Simulation summary

crystal & symmetry & theory & remark & result & measured \\
\hline
tetragonal CCuO5Sr2 & I-42m & r2SCAN+U & - & magnetization M 0.00 Bohr magnetons per atom & - \\
tetragonal FePSr & P4/nmm & r2SCAN+rVV10 & - & largest spin magnetic moment in an atom-centered sphere 2.36 μ_B & - \\
orthorhombic CoPSe & Pbca & r2SCAN + SOC & - & Eg (r2SCAN+SOC) 0.86 eV & - \\
tetragonal CMo2PuSi2 & P4/mmm & r²SCAN & - & real part of the dielectric constant at a wavelength of 633 nm 6.2; ε″(633 nm) 22 & - \\
Zn4B6O12Se & I-43m & HSE06 & - & calculated energy gap 6.20 eV & band gap = 4.42 eV (optical) \\
CHCl3 & Pnma & r2SCAN+rVV10 & - & electron band mass 1.50 mₑ & - \\
AlC2Zr3 MAX phase & P63/mmc & r²SCAN & - & volume-normalized absorption cross section of a small nanosphere in water (400–700 nm) 14 μm²/μm³; volume-normalized absorption cross section of a small nanosphere in water (700–1350 nm) 6.9 μm²/μm³ & - \\
orthorhombic CrPRh & Pnma & r²SCAN & metallic, and in good metals electrons carry most of the heat & bulk/shear modulus ratio 1.97; longitudinal sound velocity 6.29 km s⁻¹; sound velocity vT (shear mode) 3.46 km s⁻¹; Debye sound velocity vD 3.86 km s⁻¹; θD 483 K; amorphous limit of the lattice thermal conductivity 1.3 W/m-K & - \\
RbZnInO3 & P21/m & r2SCAN + SOC & - & valence-band spin splitting 0.00 meV; coefficient α of the SOC-induced valence-band spin splitting 0.00 eV Å; CB spin splitting 0.00 meV; conduction-band spin-splitting constant α 0.00 eV Å & - \\
orthorhombic InMg2Pd2 & Fdd2 & r²SCAN & - & number of electrons in occupied 4d states per Pd atom 9.5; Pd 4d-band center vs. EF (occupied states) -3.00 eV; number of electrons in occupied 5s states per In atom 1.4; In 5s-band center vs. EF (occupied states) -5.91 eV; number of electrons in occupied 5p states per In atom 2.9; In 5p-band center vs. EF (occupied states) -2.87 eV & - \\
Y10Si3Sb3 & P-62m & r²SCAN & - & calculated electronic band gap Eg with SOC included 0.00 eV & - \\
tetragonal AlFeO6Sr2 & P4/mmm & r2SCAN+U & - & net magnetization 0.44 T; spin polarization P at the Fermi energy -43 % & - \\
monoclinic Ag2Ba2In & C2/m & r²SCAN & - & interband part of Im ε(ω) at a photon energy of 0.5 eV 51; interband part of Im ε(ω) at a photon energy of 0.75 eV 37; interband part of Im ε(ω) at a photon energy of 1 eV 30; interband part of Im ε(ω) at a photon energy of 1.25 eV 27; interband part of Im ε(ω) at a photon energy of 1.5 eV 21; interband part of Im ε(ω) at a photon energy of 2 eV 14 & - \\
tetragonal In2SbZr & P4mm & r²SCAN & - & ωp 4.46 eV; root-mean-square Fermi velocity 6.70 ×10⁵ m/s; figure of merit ρ0λ 18.0 ×10⁻¹⁶ Ω m²; ωp,min 4.28 eV; largest principal value of ωp 4.79 eV; figure of merit ρλ along the optimal transport axis 17.3 ×10⁻¹⁶ Ω m² & - \\
orthorhombic Mg5Rh6V & Cmmm & r²SCAN & - & K0 141 GPa & - \\
tetragonal PdPtSr2 & P4/mmm & r²SCAN & - & reflectance at a wavelength of 450 nm 50 %; reflectance at a wavelength of 550 nm 55 %; reflectance at a wavelength of 633 nm 59 %; reflectance at a wavelength of 650 nm 60 % & - \\